DFT results

According to revTPSS, In₄BrCl₃ in Cm, monoclinic has a mean electron mass of 0.27 m_e.

At the EAM (force field) level, PtAgCu₃ in R3m, rhombohedral shows a bulk modulus of 141 GPa.

At the DFT (PBEsol) level, Fe₂O₃ in R3̄c, rhombohedral shows an energy of formation of -1.2 eV/atom. Measurements on Fe2O3 (R-3c) find a formation enthalpy of -821.3 kJ/mol, or -1.702 eV/atom (α, 298 K).

According to DFT (PBEsol), the (101̄0) surface of 1T-PdTe₂ (thickness t = 17.5 Å) has a surface energy of 0.6 J/m2.

According to DFT (PBE), HfNbN₂ in C2/m, monoclinic has an energy of formation of -1.4 eV/atom.

At the DFT (PBE) level, the neutral Alᵢ defect in Al₅Sb₄Bi in I4̄m2, tetragonal (50-atom host supercell, chemical potentials taken from the elemental phases) (remark: doubtful) shows a defect formation energy of 1.8 eV.

At the r2SCAN meta-GGA level, InGa₆As₂Sb₅ in R3m, rhombohedral shows an energy of formation of -0.3 eV/atom.

At the DFT (PBE) level, a thin film exposing the (110) face of Cu (approximately 10 Å thick, with Fe on the outermost Cu sites) shows a net moment of 0.8 μB/atom.

At the DFT (PBEsol) level, the (110) surface of LiAlF₄ in P4̄3m, cubic (thickness t = 11.7 Å) shows a mean distance to the nearest neighbour of 1.719 Å, a distance between the film's outermost nuclei of 11.60 Å and a shortest distance between two atoms of 1.661 Å.

According to r2SCAN meta-GGA, the Sn_{P} defect (site 1 of 2) in Al₅P₂As₂Sb in Imm2, orthorhombic (1 out of 6) (remark: doubtful: the moment doesn't fit the electron count, so bands are partly filled on this k-mesh) has a net spin moment of the cell of 0.802 μB and a largest spin moment on one atom of 0.080 μB.

At the WC level, a sheet of BiSbSe2Te shows an electron affinity of 5.0 eV.

At the DFT (PBE) level, the neutral Mo_{W} defect in WMoN₂ in P6₃/mmc, hexagonal (32-atom host supercell, chemical potentials taken from the elemental phases) shows a defect formation energy of -0.6 eV.

According to vdW-DF, WReS₂Te₂ in Pm, monoclinic has a net moment of 0.0 μB/atom.

At the PET-OMat-S (machine-learned potential) level, PdPt₃Ge₂Si₂ in Pm, monoclinic shows a bulk modulus of 150 GPa.

At the r2SCAN meta-GGA level, TaSi₃C₄ in Cm, monoclinic shows a lattice constant a of 9.476 Å, a lattice constant b of 2.757 Å and a lattice constant c of 6.933 Å.

At the DFT-LDA level, HgZn4Te5 in I-4 shows a theoretical widest gap near the Fermi level of 0.830 eV and a theoretical gap between filled and empty levels of 0.830 eV.

According to r2SCAN meta-GGA, the neutral V_{Ti} defect in B27 TiSi (32-atom supercell, Si-rich conditions) has a defect formation energy of 1.9 eV.

According to r2SCAN meta-GGA, MoReSe₄ in Cm, monoclinic has a density of states within about 0.2 eV of the Fermi level of 0.395 states/eV per atom.

According to PET-MAD-S 1.6 (machine-learned potential), YTh₃ in Pm3̄m, cubic has a volume of 32 Å³/atom.

At the HSE06 hybrid DFT level, the (010) surface of baddeleyite (ZrO₂) (thickness t = 10.4 Å) (remark: doubtful: the cell's symmetry or starting geometry may have kept it from a lower structure) shows a theoretical smallest direct gap of 3.078 eV. In the lab, bulk ZrO2 (monoclinic, P21/c) shows a smallest direct gap of 5.3 eV (electron energy loss spectroscopy).

At the Stillinger-Weber (force field) level, ZnCdSSe in Pm shows a volume of 24 Å³/atom.

At the r2SCAN meta-GGA level, MgCdZn6O8 in Cm shows a volume of 12 Å³/atom.

At the RPBE level, the (010) surface of TaNbP2 in Pc (18.7 Å film) shows a work function of 3.7 eV.

According to DFT (PBE), CdHg₂ZnS₄ in Cm, monoclinic has a lattice constant a of 13.72 Å, a lattice constant b of 4.116 Å, a lattice constant c of 7.161 Å, a density of 5.894 g/cm³, a mean distance to the nearest neighbour of 2.470 Å and a β of the conventional cell of 99.72 °.

At the DFT (PBEsol) level, the P_{C} defect (next to 4 Mo and 2 W) in WMoC₂ in Pmm2, orthorhombic (x_P = 12.5%) shows a lattice constant a of 2.867 Å, a lattice constant b of 2.941 Å, a lattice constant c of 5.087 Å, a mean distance from the doped site to its 6 nearest neighbours of 2.305 Å and a change in volume per atom of 4.981 %.

At the r2SCAN meta-GGA level, GeSi₃C₃Sn in P3m1, trigonal shows a lattice constant a of 3.383 Å and a lattice constant c of 11.38 Å.

According to PET-OMat-S (machine-learned potential), InGa₂Al₃P₆ in Cm, monoclinic has a bulk modulus of 75 GPa.

According to DFT (PBEsol), Si₄SnGe₃ in P4̄3m, cubic has a bulk modulus of 75 GPa.

According to PBE+D3(BJ), a two-dimensional (2D) nanosheet of W₂Se₃S in Cm, monoclinic (2L) (remark: doubtful) has an ionization energy of 5.3 eV.

At the PET-OMAD-S (machine-learned potential) level, the neutral Hg_{Te} defect (next to 3 Hg and 1 Zn) in HgZnTe₂ in P3m1, trigonal (36-atom host supercell, chemical potentials taken from the elemental phases) shows a defect formation energy of 1.4 eV.

At the r2SCAN meta-GGA level, the (112̄0) surface of In₃Ga₂P₂As₃ in R3m, rhombohedral (thickness t = 6.2 Å) shows a mean distance to the nearest neighbour of 2.469 Å, a distance between the film's outermost nuclei of 4.825 Å and a shortest distance between two atoms of 2.351 Å.

According to PBE+rVV10L, the neutral V_{O} defect (site 2 of 4) in BaSr₂Ti₃O₉ in Cmmm, orthorhombic (30-atom host supercell, chemical potentials taken from the elemental phases) (remark: doubtful: it includes the strain energy of another functional's geometry) has a defect formation energy of 5.4 eV.